Task: estimate the LDA result for GeBiGaSe4 (space group I-4m2).
Answer: softest optical mode frequency at q = 0 (negative if unstable) -102.5 cm⁻¹

Q: What does vdW-DF-cx give for NaLiFe$_{2}$F$_{6}$ (space group Amm2) (antiferromagnetic order between adjacent (100) planes)?
A: The net spin moment is 0.00 μB per atom.

Q: What does PBE give for PdAg$_{4}$Cd$_{2}$In (space group R$\bar{3}$m)?
A: The V/N is 18.9 A^3/atom.

Task: estimate the PBEsol result for In3Al2P5 (space group I-4m2).
Answer: a-axis length 4.038 Å, c 28.56 Å, theoretical density 3.946 g/cc and avg. NN distance r$_{NN}$ 2.458 Å

Q: What does PBE give for BaAu$_{2}$Se$_{2}$ (space group I4/mmm) (remark: doubtful)?
A: The average DOS within approximately ±0.2 eV of the Fermi level is 0.044 states/eV per atom.

Q: What does PBE give for WTaIrPt (space group Pmm2) (external pressure of 4 GPa)?
A: The average DOS within approximately ±0.2 eV of the Fermi level is 0.676 states/eV per atom and the mean carrier speed at the Fermi energy is 4.145 10⁵ m/s.

Q: What does PBE give for ordered AlP$_{0.5}$As$_{0.5}$ (space group P$\bar{4}$m2) (-1% uniaxial deformation along [110])?
A: The V/N is 22.1 A^3/atom.

Task: estimate the r2SCAN result for calcium sulfate (space group F$\bar{4}$3m) (ε = +2% along [111], all other strain components zero) (remark: without LO-TO splitting).
Answer: highest phonon wavenumber at q = 0 (without LO–TO splitting) 1113 cm⁻¹
Measurements on unstrained CaSO4 (Cmcm) find a highest zone-centre phonon of 1160 cm⁻¹ (Raman).

Q: What does PET-MAD-S 1.6 (machine-learned potential) give for ZrWC (space group Pm)?
A: The Voigt–Reuss–Hill shear modulus is 111.9 GPa, the E$_{VRH}$ is 286.6 GPa, the max. Γ phonon freq. (computed cell) is 568.2 cm⁻¹ and the relative energy E$_{rel}$ (reference: Ima2 ordering) is -29.31 meV atom⁻¹.

Task: estimate the PBE result for tungsten phosphide (space group I4$_{1}$md).
Answer: average DOS within approximately ±0.2 eV of the Fermi level 0.526 states/eV per atom and mean carrier speed at the Fermi energy 4.815 10⁵ m/s

Q: What does r2SCAN+SOC give for Hf$_{3}$Au$_{4}$ (space group R$\bar{3}$) (remark: doubtful: it includes the strain energy of another functional's geometry)?
A: The heat of formation is -0.53 eV/atom.

Q: What does PET-OMat-S (machine-learned potential) give for ordered Si$_{0.5}$Ge$_{2.5}$N$_{4}$ (space group Pm) ([010]–[001] shear strain: +0.75%)?
A: The strain energy per atom is 0.162 meV atom⁻¹ and the τ is 0.543 GPa.

Task: estimate the PET-OMat-S (machine-learned potential) result for TiW (space group Cmmm) (-2% biaxial strain in the (001) plane).
Answer: softest optical mode frequency at q = 0 (negative if unstable) 141.5 cm⁻¹

Q: What does PBEsol give for Fe$_{3}$CoPt$_{3}$Ni$_{5}$ (space group Pmm2)?
A: The heat of formation is -0.15 eV/atom.

Q: What does HSE06@PBE give for Rb$_{4}$Si$_{2}$GeCS$_{2}$ (space group Cm) (ε = +2.4% along [100], all other strain components zero)?
A: The calculated energy gap is 1.55 eV.

Q: What does PBEsol give for ordered Hg$_{0.5}$Zn$_{0.5}$Te (space group P$\bar{4}$m2) (remark: doubtful: the gap is so narrow that the bands may be crossed or inverted)?
A: The calculated energy gap is 0.14 eV.